Simulation summary

At the r2SCAN level, the lithium interstitial in V3C2 in Cmcm shows a change in total cell magnetisation on addition of one lithium atom of 0.00 Bohr magnetons.
At the r²SCAN, against HSE06's band edges level, a nickel atom occupying a scandium lattice site in B-type scandia in C2/m shows a donor transition level below the conduction band minimum of 3.68 eV, an acceptor ionization energy ΔEA from the valence band edge of 1.92 eV and a depth ΔE of the deepest defect level from the closer of Ec and Ev of 1.92 eV.
According to r²SCAN+rVV10, a neutral nitrogen vacancy in orthorhombic Ca3AsN has a net magnetic moment of the vacancy supercell relative to the pristine supercell of 0.00 Bohr magnetons.
At the evGW0 from r²SCAN level, Zn2BaO3 in Immm shows a minimum vertical QP gap in eigenvalue-only self-consistent GW with fixed W (evGW0) of 4.38 eV.
According to r2SCAN, the (101) face of HgAg2SiSe4 in I-4 has a surface energy γ of 0.2 J/m².
According to r2SCAN, Mn3Al10 in P63/mmc has a shear modulus G of 70 GPa and a Young's modulus E of 171 GPa.
At the r²SCAN+rVV10 level, MgPtIn in Pnma shows a volume of 19 A^3/atom.
At the r2SCAN level, Zn4KP3 in R-3m shows a volume of 20 A^3/atom. In experiments on it, the volume is 20.19 Å³/atom (200 K, diffraction).
According to r2SCAN, PuPd8 in I4/mmm has a bulk modulus B of 165 GPa.
At the HSEsol level, CsGaP in Immm shows a volume of 32 A^3/atom.
At the HSEsol level, MnCa15Sr8Sb16 in Cm shows a ρ of 3.92 g/cm³.
According to r²SCAN+rVV10, Ba3Zr2S7 in I4/mmm has a shear modulus G of 35 GPa and a Young's modulus E of 88 GPa. Experiment gives Ba3Zr2S7 (P42/mnm) a Young's modulus of 69 GPa (nanoindentation of a single crystal).
At the HSE06 level, Sn3La6N2 in I4/mmm shows a calculated band-gap energy of 0.0 eV.
At the r2SCAN level, BiMnMg in P21/m shows a bulk modulus B of 43 GPa.
At the r²SCAN+rVV10 level, the (11-2) face of Ga2Bi5O12 in C2/m shows a surface energy γ of 0.8 J/m².
At the r2SCAN level, Rh2Ni in Immm shows a calculated band-gap energy of 0.0 eV.
At the r²SCAN+rVV10 level, Bi2LaLi in P4/nmm shows a volume of 28 A^3/atom.
According to HSE06, GaCd2AgSe2S2 in Cm has a calculated band-gap energy of 1.0 eV.
According to r2SCAN, the (101) face of In4Ag8Sr in I4/mmm has a ΔE_ads of undissociated H2 at the r²SCAN level of -0.10 eV.
According to r2SCAN, Fe2P5O16 in P2/c has a maximum on-site magnetic moment of 3.69 Bohr magnetons, a μ0M of 0.00 T, a magnitude of the spin polarization at the Fermi level of 0.00 % and an energy advantage of parallel spin alignment over the best alternative arrangement of -5 meV per magnetic atom.
At the HSE06+D3 level, GaN5O14 in I-4 shows a calculated smallest direct gap of 3.86 eV, a calculated SOC-corrected band gap of 3.82 eV, a ρ of 2.30 g/cm³ and a signed distance to the hull of all other phases (positive above) of -23 meV/atom.
At the r²SCAN+rVV10 level, the (110) face of Cd2HgTe2Se in Cmc21 shows a valence band maximum below the vacuum level of 5.6 eV.
According to r²SCAN+D4, Ac3N2 in Fddd has a maximum on-site magnetic moment of 0.06 Bohr magnetons, a μ0M of 0.07 T and a magnitude of the spin polarization at the Fermi level of 11 %.
At the r2SCAN level, the (010) face of wolframite-type scandium tantalate shows a surface energy γ of 1.1 J/m².